First-principles data

FeTe2 [P-3m1]
functional: LDA
volume per atom: 22 A^3/atom
experiment: FeTe2 (Pnnm): volume 21.44 Å³/atom (diffraction)

YScO3 [R3c]
functional: HSE06
calculated bandgap: 6.3 eV
experiment: YScO3 (amorphous): band gap 6.0 eV (film)

cubic perovskite NaNbO₃
functional: GW (G₀W₀@PBE)
calculated minimum direct band gap: 3.482 eV
experiment: NaNbO3 (Pbcm): smallest direct gap 4.45 eV (295 K, spectroscopic ellipsometry)

Hf₃ZrO₈ [P-4m2, No. 115]
functional: MACE-MPA-0 (machine-learned potential)
volume per atom: 11 A^3/atom

Ni₃Cu₃Sn₂ [Pm, No. 6]
functional: LDA (VWN)
electronic DOS in a window of about ±0.2 eV centered on the Fermi energy: 0.521 states/eV per atom

Hf3ZrN4 [C2/m], -1% uniaxial strain along [001]
functional: PBEsol
maximum distance from Hf to its first-shell neighbors: 2.251 Å
mean transverse normal strain: 0.286 %

Ba₂LaNbO₆ [C2/m, No. 12], -1.5% equibiaxial strain in (010)
functional: r2SCAN
conduction-band effective mass: 0.81 m₀

SnGe [P6₃mc, No. 186], at 4.5 gigapascals
functional: GFN1-xTB (tight binding)
volume per atom: 27 A^3/atom

YGaAl2N4 [P3m1]
functional: MACE-MPA-0 (machine-learned potential)
remark: doubtful: the cell is unstable against strain in DFT
elastic tensor component C11: 249.8 GPa
elastic tensor component C12: 90.33 GPa
elastic tensor component C13: 93.90 GPa
elastic tensor component C33: 240.6 GPa
elastic tensor component C44: -112.6 GPa

AgCuNiSn [Pmm2, No. 25], -3% uniaxial deformation along [001]
functional: PBE
calculated bandgap: 0.0 eV

GeTe [P6₃mc, No. 186]
functional: LDA
E_form: 0.1 eV atom⁻¹
experiment: GeTe (R3m): formation enthalpy -33.4 kJ/mol (298 K)

SiC₃ [P-4m2, No. 115], +4.5% equibiaxial strain in (001)
functional: PBEsol
remark: without LO-TO splitting
ω_max(Γ): 1002 cm-1